Crystal	Symmetry	Case	Functional	Result	experiment
BaSrZr2O6	Fm-3m	+1.12% shear strain between [110] and [001]	PET-OMAD-S (machine-learned potential)	energy relative to the unstrained cell 0.428 meV/atom; shear stress 0.846 GPa	-
TiPtS4	P2/m	same cell size and shape as TiPtSe4	PBE+D3(BJ)	calculated smallest direct gap 0.450 eV	-
Sb2Se3	Pnma	-4.5% strain along the [001] axis, no transverse cell relaxation	HSE06@PBE	calculated smallest direct gap 1.111 eV	unstrained Sb2Se3 (orthorhombic, Pnma): smallest direct gap = 1.17 eV (298 K)
Zr2NbO6	P-3m1	-	PBE	lattice constant a 3.582 Å; lattice constant c 8.774 Å; density 6.325 g/cm³; mean distance to the nearest neighbour 2.177 Å; shortest distance from Nb to its first shell of neighbours 2.150 Å; longest distance from Nb to its first shell of neighbours 2.175 Å	-
Mg2CdWO6	Imm2	-	r²SCAN	density 4.914 g/cm³; mean distance to the nearest neighbour 1.922 Å; lattice constant a 6.061 Å; lattice constant b 6.344 Å; lattice constant c 7.748 Å; mean distance from the Mg site to its 5 nearest neighbours 2.088 Å	-
ordered Cd0.5Zn0.5S	P3m1	-	PBEsol	static dielectric constant 9.4	-
naquite (FeSi)	-	at a pressure of 4 GPa	PBE	lattice constant a 4.422 Å; density 6.447 g/cm³; mean distance to the nearest neighbour 2.267 Å; shortest distance from Fe to its first shell of neighbours 2.267 Å; longest distance from Fe to its first shell of neighbours 2.712 Å; change in volume -1.732 %	FeSi (B20 cubic chiral, P213) at ambient pressure: a = 4.486 Å (single crystal, 300 K, single-crystal X-ray diffraction); FeSi (cubic, P213) at ambient pressure: density = 6.09 g/cm³
Ba2HfS4	I4/mmm	-	PET-OMat-S (machine-learned potential)	formation energy -1.93 eV per atom	-
PbB2SiO6	R-3	-	MACE-MPA-0 (machine-learned potential)	lowest optical phonon at the zone centre (negative if imaginary) 83.16 cm⁻¹	-
tetragonal SrTiO3	-	biaxially strained by +1.5% in the (001) plane	PBEsol	volume 12.0 Å³ per atom	unstrained SrTiO3 (I4/mcm): volume = 11.84 Å³/atom (diffraction)
Ba2CuO2Te	P4/mmm	+1% strain along the [001] axis, no transverse cell relaxation	PBE	density of states within about 0.2 eV of the Fermi level 0.403 states/eV per atom; energy relative to the unstrained cell 0.457 meV/atom; uniaxial stress, positive in tension 0.742 GPa	-
SmO	Fm-3m	at a pressure of 6 GPa	PBEsol	net magnetic moment 2.91 μB per atom	-